Pd₆Ge₂Si [P3, No. 143], aluminum substituting for germanium (9-fold site), site fraction 1/6; PET-MAD-S 1.6 (machine-learned potential); substitution energy -0.81 eV
GeSb₂SeTe₃ [R3m, No. 160], two-dimensional (2D) nanosheet, 1L; DFT-LDA; theoretical band gap 0.32 eV
rock-salt NaBr [Fm-3m], (001) surface, 11.9 Å film; PET-OMAD-S+D3(BJ) (machine-learned potential); surface energy 0.33 J/m² [experiment: surface energy = 0.178 J/m² ((001) face, extrapolated to 0 K, cleavage or contact angle)]
InScCdO₄ [R3m, No. 160], neutral vacant indium site, vs. pure elements, 28 atoms/cell; PW91 (remark: doubtful: it includes the strain energy of another functional's geometry); defect formation energy 8.28 eV
AlInHgTe₄ [I-4, No. 82], neutral tellurium-on-indium antisite defect, supercell of 35 atoms; PBE+D3; net spin moment of the cell 0.958 μB; largest spin moment on one atom 0.154 μB
carbon [Fd-3m, No. 227], (111) slab, d_slab = 18.5 Å, hydrogen termination; PBE0@PBE; theoretical band gap 3.87 eV [experiment: bulk C (diamond, Fd-3m): band gap = 5.5 eV]
TaNb4VN6 [Amm2]; r2SCAN meta-GGA; density 9.205 g/cm³; mean distance to the nearest neighbour 2.170 Å; lattice constant a 5.526 Å; lattice constant b 8.820 Å; lattice constant c 5.090 Å; mean distance from Nb to its 6 nearest neighbours 2.196 Å
Ge2Sc2Te5 [P-3m1], Hg substituting for Sc, 1 in 8; SCAN; theoretical widest gap near the Fermi level 0.326 eV; theoretical gap between filled and empty levels 0.000 eV